## CsMnBr3 in P63/mmc
HSEsol results
orientation-averaged shear modulus G: 5.57 GPa
polycrystalline Young's modulus E: 14.9 GPa
isotropic Poisson ratio ν: 0.332
single-crystal elastic constant C11: 27.2 GPa
single-crystal elastic constant C12: 9.2 GPa
single-crystal elastic constant C13: 5.1 GPa

## C15 ZrCr2 in Fd-3m
DFT-PBE results
average volume per atom: 15.1 Å³ per atom
measured: volume 15.65 Å³/atom (diffraction)

## ZrW2O8 in P213
HSE06+D3 results
remark: D3 may have made this false
length of lattice vector a: 9.147 Å
measured: a = 9.159 Å (cubic)

## CaV2O6 (calcium metavanadate) in C2/m
PBE+U results
remark: it relaxed far from the starting structure
ΔE_f: -2.72 eV per atom
measured: formation enthalpy -2329.3 kJ/mol (single crystal, 298 K)

## YCo3B2 in P6/mmm
revPBE results
net magnetization: 0.00 Bohr magnetons per atom

## γ-caesium lead triiodide, using the r2SCAN-rVV10 relaxed structure
HISS results
theoretical E_gap: 2.46 eV

## KNb3O8 (potassium triniobate) in Cmcm, r2SCAN-optimized structure
DD-r2SCANH with spin-orbit coupling results
theoretical E_gap: 5.28 eV
measured: band gap 3.7 eV (powder)

## chalcopyrite copper thiogallate, r2SCAN-optimized structure
r2SCAN with independent particles and HSE06's gap results
electronic dielectric constant: 6.63
measured: electronic permittivity 6.15 (298 K)